{"formula": "Ag", "sg": "Fm-3m", "xc": "DFT (r2SCAN)", "N(E) within ~0.2 eV of E_F [states/eV per atom]": 0.258, "average Fermi velocity [10⁵ m/s]": 14.71, "G_H [GPa]": 29.45, "aggregate Young's modulus Y (VRH) [GPa]": 80.72, "C11 [GPa]": 124.5, "C12 [GPa]": 93.41, "observed": "shear modulus 28.6 GPa, Young's modulus 83 GPa (polycrystal, annealed, commercial purity), C11 124 GPa (single crystal, 300 K), C12 90.7 GPa (fcc, single crystal, 298 K)"}
{"formula": "AlB2-type YB2", "sg": "P6/mmm", "xc": "PET-OMat-S (machine-learned potential)", "G_H [GPa]": 147.3, "aggregate Young's modulus Y (VRH) [GPa]": 332.8, "C11 [GPa]": 333.2, "C12 [GPa]": 36.01, "C13 [GPa]": 73.59, "C33 [GPa]": 315.4}
{"formula": "zinc-blende AlAs", "xc": "PET-OMAD-S (machine-learned potential)", "G_H [GPa]": 36.54, "aggregate Young's modulus Y (VRH) [GPa]": 92.86, "C11 [GPa]": 99.77, "C12 [GPa]": 51.28, "C44 [GPa]": 48.12, "polycrystalline Poisson's ratio ν (Hill average)": 0.271, "observed": "shear modulus 44 GPa, Young's modulus 116 GPa, C11 120 GPa, C12 57.2 GPa (zinc blende, 300 K), C44 57.2 GPa (zinc blende, 300 K), Poisson's ratio 0.26 (zincblende)"}
{"formula": "AlIrTi", "sg": "I4mm", "xc": "DFT (r2SCAN)", "product of resistivity and electron mean free path, averaged over directions [10⁻¹⁶ Ω m²]": 15.04, "in-plane ρλ product [10⁻¹⁶ Ω m²]": 15.58, "ρλ figure of merit for c-axis transport [10⁻¹⁶ Ω m²]": 14.08, "polycrystalline Poisson's ratio ν (Hill average)": 0.295, "polycrystalline longitudinal elastic wave velocity v_l [km s⁻¹]": 5.426, "polycrystalline transverse sound velocity [km s⁻¹]": 2.925}
{"formula": "AlScYN3", "sg": "P3m1", "xc": "DFT (PBEsol)", "remark": "without LO-TO splitting", "top zone-centre optical mode [1/cm]": 660}
{"formula": "B2 CoAl", "sg": "Pm-3m", "xc": "DFT (PBEsol)", "ρ(300 K) [μΩ cm]": 3.8, "observed": "resistivity 16.6 μΩ cm"}
{"formula": "GeSi3", "sg": "P-4m2", "case": "+3.6% (110) biaxial strain, out-of-plane dimension fixed", "xc": "PBE0", "computed band gap [eV]": 1.63}
{"formula": "α-Ta", "case": "(001) biaxial strain, ε = +0.75%", "xc": "DFT (PBEsol)", "phonon-limited in-plane resistivity ρ_ab at room temperature [μΩ cm]": 12.98, "c-axis ρ_e-ph at room temperature [μΩ cm]": 12.50, "electron-phonon coupling constant λ": 0.953, "electron mean free path λ (300 K) [nm]": 3.621, "observed": "unstrained Ta (Im-3m): resistivity 13.1 μΩ cm (293 K), electron–phonon coupling constant 0.65 (by McMillan's formula, from Tc and Debye temperature, mu* = 0.13); unstrained Ta (bcc, Im-3m): resistivity 12.4 μΩ cm (291 K)"}
{"formula": "HfTi2C3", "sg": "I4/mmm", "xc": "PET-OMAD-S (machine-learned potential)", "volume per atom [Å³ per atom]": 10.8}
{"formula": "B3N2P", "sg": "I-4m2", "xc": "MACE-MPA-0+D3(BJ) (machine-learned potential)", "remark": "doubtful: it relaxed to a cell whose proportions differ from the given one's by over 8%", "C44 [GPa]": 165.7, "polycrystalline Poisson's ratio ν (Hill average)": 0.257, "hardness (Vickers, empirical estimate) [GPa]": 20.70, "polycrystalline longitudinal elastic wave velocity v_l [km s⁻¹]": 11.11, "polycrystalline transverse sound velocity [km s⁻¹]": 6.355, "Debye temperature Θ_D from the average sound velocity [K]": 1076}
{"formula": "zinc-blende GaSb", "case": "pressure: 4 GPa", "xc": "B3PW91", "computed E_g (direct) [eV]": 1.605, "observed": "GaSb (F-43m) at ambient pressure: band gap 0.68 eV (300 K)"}
{"formula": "Al2GaP2Sb", "sg": "I-4m2", "xc": "DFT (PBEsol)", "Debye temperature Θ_D from the average sound velocity [K]": 379.6}